[PET-OMat-S (machine-learned potential)] K5CuSb2 (R-3m), +1.2% biaxial strain in the (0001) plane: energy relative to the unstrained cell = 1.344 meV/atom, mean in-plane stress, positive in tension = 0.477 GPa
[MACE-MPA-0 (machine-learned potential)] Co3Pt2Cu3 (P-4m2), +0.75% uniaxial strain along [001]: energy relative to the unstrained cell = 0.266 meV/atom, uniaxial stress, positive in tension = 0.903 GPa
[r2SCAN meta-GGA] defect chalcopyrite HgGa2Se4, -2% biaxial strain in the (001) plane: electron effective mass = 0.14 m_e
[GGA-PBEsol] TaVN2 (P-6), +3.6% shear strain between [1-100] and [11-20]: mean distance to the nearest neighbour = 1.968 Å, shortest distance from V to its first shell of neighbours = 1.890 Å, longest distance from V to its first shell of neighbours = 2.099 Å
[PET-MAD-S 1.6 (machine-learned potential)] Cs2TiWBr6 (P-3m1): shear modulus (Hill average) = 11.89 GPa, Young's modulus (Hill average) = 29.86 GPa, elastic constant C11 = 25.83 GPa, elastic constant C12 = 11.10 GPa, elastic constant C13 = 16.80 GPa, elastic constant C33 = 60.46 GPa
[GFN1-xTB (tight binding)] cubic AlP, +3.6% uniaxial strain along [110]: energy relative to the unstrained cell = 7.843 meV/atom, uniaxial stress, positive in tension = 3.196 GPa
[PET-OMat-S (machine-learned potential)] Ce3ZrO8 (C2/m), +1.5% biaxial strain in the (100) plane: volume = 13.1 Å³/atom
[DFT-LDA] AuInCr4S8 (F-43m), spins ferromagnetic: magnetic moment = 0.85 μB/atom
[GW (G₀W₀@PBE)] tetragonal PbTiO3 (P4mm), on the lattice of BaTiO3: calculated band gap = 3.52 eV
[r2SCAN meta-GGA] YNbCS (R3m): density of states within about 0.2 eV of the Fermi level = 0.246 states/eV per atom, mean Fermi velocity = 3.187 10⁵ m/s
[GGA-PBE] ordered Hf0.5Ti0.5N (R3m): density of states within about 0.2 eV of the Fermi level = 0.379 states/eV per atom, mean Fermi velocity = 4.820 10⁵ m/s
[WC] zinc blende InP (F-43m): calculated smallest direct gap = 0.546 eV [experimental value: band gap 1.42 eV (zincblende)]